DFT results

DFT (PBE) run on Zn2AsI (space group P-6m2), pressure: 1 GPa finished: D(E_F) = 0.200 states/eV per atom, ⟨v_F⟩ = 5.530 10⁵ m/s
DFT (PBE) run on hcp Al finished: D(E_F) = 0.423 states/eV per atom, E − E_fcc = 33.29 meV/atom
revPBE run on Bi2Te3-type In2Te3, lattice parameters set to Sb2Te3 values finished: D(E_F) = 0.277 states/eV per atom
LAK run on Ti2CGe MAX phase (space group P63/mmc), -2.25% uniaxial strain along [0001], other dimensions held (remark: doubtful) finished: D(E_F) = 0.350 states/eV per atom
WC run on ZrSiGeC (space group R3m) finished: D(E_F) = 0.296 states/eV per atom, ⟨v_F⟩ = 5.217 10⁵ m/s
DFT (PBE) run on rock-salt TaC finished: D(E_F) = 0.317 states/eV per atom, ⟨v_F⟩ = 9.914 10⁵ m/s
DFT (PBEsol) run on ZrCaSi2 (space group Amm2), +2% (001) biaxial strain finished: D(E_F) = 0.500 states/eV per atom, ⟨v_F⟩ = 3.981 10⁵ m/s, strain energy E_s = 11.12 meV/atom, average in-plane stress (σ_xx + σ_yy)/2 (tensile > 0) = 4.370 GPa
DFT (PBE) run on CoIr3Sn4 (space group R3) finished: D(E_F) = 0.201 states/eV per atom
DFT (PBEsol) run on NiPtCoCu (space group Pmmm), +0.75% (100) biaxial strain finished: D(E_F) = 1.353 states/eV per atom, ⟨v_F⟩ = 2.540 10⁵ m/s, spin polarization near E_F = -64.21 %, largest atomic spin magnetic moment = 1.770 Bohr magnetons
SCAN run on Ni2Ag3Cu2Ga (space group Pmmm) finished: D(E_F) = 0.282 states/eV per atom
DFT-LDA run on WBiI (space group P-6m2) finished: D(E_F) = 0.962 states/eV per atom
rev-vdW-DF2 run on CuPH4 (space group Cmmm), pressure: 4 GPa finished: D(E_F) = 0.145 states/eV per atom
DFT (PBE) run on Te (space group Pm-3m), -1.2% (001) biaxial strain (remark: doubtful) finished: D(E_F) = 0.566 states/eV per atom, strain energy E_s = 4.149 meV/atom
DFT (PBE) run on T′-CuNd2O4, -3% (001) biaxial strain finished: D(E_F) = 1.648 states/eV per atom, spin polarization near E_F = 95.34 %, largest atomic spin magnetic moment = 2.773 Bohr magnetons, strain energy E_s = 29.75 meV/atom, average in-plane stress (σ_xx + σ_yy)/2 (tensile > 0) = -12.37 GPa; vs measured: CuNd2O4 (I4/mmm): ordered moment 1.3 μB (for Nd, roughly, at 0.4 K, by neutron scattering, on a single crystal)
AM05 run on Ni7CuC2 (space group P4/mmm) (remark: doubtful) finished: D(E_F) = 1.160 states/eV per atom
vdW-DF-cx run on Cu6PtPd (space group Fm-3m) finished: D(E_F) = 0.374 states/eV per atom
optB86b-vdW run on SnReTe4 (space group P-6m2), at 3 GPa (remark: doubtful) finished: D(E_F) = 0.754 states/eV per atom
RPBE run on SiPb (space group Fm-3m) finished: D(E_F) = 0.611 states/eV per atom, ⟨v_F⟩ = 13.03 10⁵ m/s
r2SCAN meta-GGA run on CuMg4O5 (space group I4/m) finished: D(E_F) = 0.435 states/eV per atom, largest atomic spin magnetic moment = 0.651 Bohr magnetons
DFT (PBE) run on In2Zr4BO (space group P-3m1), pressure: 8 GPa finished: D(E_F) = 0.475 states/eV per atom
DFT (PBE) run on FeMoPBi (space group P3m1) finished: D(E_F) = 0.993 states/eV per atom, ⟨v_F⟩ = 2.268 10⁵ m/s, spin polarization near E_F = -49.54 %, largest atomic spin magnetic moment = 1.272 Bohr magnetons
revPBE run on CaInAs (space group P-62m) finished: D(E_F) = 0.518 states/eV per atom
DFT-LDA run on InTiN2 (space group P4/mmm) finished: D(E_F) = 0.421 states/eV per atom, ⟨v_F⟩ = 4.484 10⁵ m/s, Voigt–Reuss–Hill shear modulus = 112.5 GPa, Hill Young's modulus E_H = 290.8 GPa, C11 = 439.1 GPa, C12 = 143.7 GPa
DFT-LDA run on Ge2VSbTe5 (space group P3m1) finished: D(E_F) = 0.497 states/eV per atom, spin polarization near E_F = 93.76 %, largest atomic spin magnetic moment = 2.234 Bohr magnetons